First-principles data

[r²SCAN+SOC] Ba₂LiAuIn₄ (space group Amm2) (remark: doubtful: it includes the strain energy of another functional's geometry): formation energy = -0.55 eV/atom
[HISS] C4H6P10 (space group P21/c): computed band gap = 0.60 eV
[B3LYP] AgSbSe (space group Pnma), -0.8% uniaxial strain parallel to [001] (remark: doubtful: the run may have ended in a false, metastable or unconverged electronic or spin state): computed smallest direct gap = 0.261 eV
[PBEsol] NpCu₄Al₈ (space group I4/mmm) (remark: doubtful): density of states within about 0.4 eV of the Fermi level = 0.663 states/eV per atom, spin polarisation near the Fermi level = 58.42 %
[r²SCAN+rVV10] Bi3SbTe6 (space group R3m): volume = 34.6 Å³/atom
[PBEsol] CuGa₄MnSe₈ (space group R3m), biaxially strained by +4.5% in the (0001) plane: density of states within about 0.4 eV of the Fermi level = 0.270 states/eV per atom, spin polarisation near the Fermi level = 8.10 %, largest spin moment on one atom = 3.530 μB, energy relative to the unstrained cell = 32.83 meV/atom, mean in-plane stress, positive in tension = 5.262 GPa
[r2SCAN] K₂BaIrO₅ (space group Immm), +1% (001) biaxial strain, out-of-plane dimension fixed: density of states within about 0.2 eV of the Fermi level = 0.719 states/eV per atom, energy relative to the unstrained cell = 1.954 meV/atom, mean in-plane stress, positive in tension = 2.234 GPa
[r2SCAN] orthorhombic Cr₂B, biaxially strained by +3.6% in the (001) plane: computed band gap = 0.00 eV [experimental value: unstrained Cr2B (Fddd): band gap = 0 eV (a metal, no gap)]
[PET-OMAD-S (machine-learned potential)] CaWAs3 (space group C2/m): lowest optical phonon at the zone centre (negative if imaginary) = 53.43 cm⁻¹
[r2SCAN] Mn₅P₃ (space group I4/mcm): density = 6.191 g/cm³, mean distance to the nearest neighbour = 2.375 Å, lattice constant a = 5.866 Å, lattice constant c = 11.46 Å, mean distance from the P site to its first shell of neighbours = 2.491 Å
[HSE06] SrAuBi (space group P-6m2): elastic Debye temperature = 160.1 K
[HSEsol] BaRh₃Cu₂ (space group P6/mmm): computed band gap = 0.00 eV
[r2SCAN] Hf5WZn2 (space group I4/mmm): density = 13.09 g/cm³, mean distance to the nearest neighbour = 2.894 Å, lattice constant a = 4.670 Å, lattice constant c = 14.04 Å, mean distance from the Hf site to its 14 nearest neighbours = 3.118 Å
[HSE06+D3(BJ)] C₇H₅IO₂ (space group P2₁), at p = 1.5 GPa (remark: doubtful): electron effective mass = 3.42 m_e
[PET-OMAD-S+D3(BJ) (machine-learned potential)] In₄ZrTe₄ (space group P-1), +1% uniaxial strain parallel to [001]: volume = 27.8 Å³/atom
[vdW-DF-cx] PoAsBr (space group P3m1) (remark: doubtful: the gap is so narrow that the bands may be inverted): electron effective mass = 0.11 m_e
[MS-B86bl] C₆H₄BClF₃AsO₂ (space group C2/c): computed band gap = 3.08 eV
[r2SCAN] Zn₂LuSbO₆ (space group C2/m) (remark: doubtful): hole mass (harmonic mean over directions) = 1.354 m_e
[MACE-MPA-0 (machine-learned potential)] YbAg2P2 (space group P-3m1), on the lattice of YbZn2P2: bulk modulus = 100 GPa
[LDA] Ga₂Se₂Te (space group R3m): density of states within about 0.2 eV of the Fermi level = 0.298 states/eV per atom
[HSE06] TiRhPtCu (space group Pmmm), at p = 6 GPa: density of states within about 0.2 eV of the Fermi level = 0.142 states/eV per atom
[r²SCAN+rVV10] HfTi₂SSe₅ (space group P3m1): density of states within about 0.2 eV of the Fermi level = 0.154 states/eV per atom
[MACE-MPA-0+D3(BJ) (machine-learned potential)] C4H12P10S8 (space group P-1), at 2 GPa: volume = 14.5 Å³/atom
[HSE06] CsGaSe₂ (space group C2/c): electron effective mass = 0.27 m_e
[PET-OMat-S (machine-learned potential)] CrCdO₆I (space group P-31c): volume = 12.7 Å³/atom
[SOGGA] La₂Pd₃Au₄ (space group Fmmm): density of states within about 0.2 eV of the Fermi level = 0.410 states/eV per atom
[MN12-SX] CB₄Cl₆O (space group R3m), at p = 2 GPa: computed band gap = 5.39 eV
[PBEsol] PuIn3 (space group P4/mmm), +2.4% biaxial strain in the (001) plane, other dimensions held (remark: not the ground state): mean distance to the nearest neighbour = 3.278 Å, shortest distance from In to its first shell of neighbours = 3.278 Å, longest distance from In to its first shell of neighbours = 3.312 Å
[HSE06+BSE] Pb3SrTa2O9 (space group P-3m1): refractive index at 589 nm with excitons = 2.412
[PET-OMat-S (machine-learned potential)] TiNbPt₃Al₃ (space group Pmm2) (remark: without LO-TO splitting): highest zone-center phonon = 368 cm-1
[GW (G₀W₀@r²SCAN)] ScGe₂SbTe₅ (space group P3m1), +2% (0001) biaxial strain, out-of-plane dimension fixed: computed band gap = 0.67 eV
[r2SCAN] MgAu₅P (space group P4/mmm): computed band gap = 0.00 eV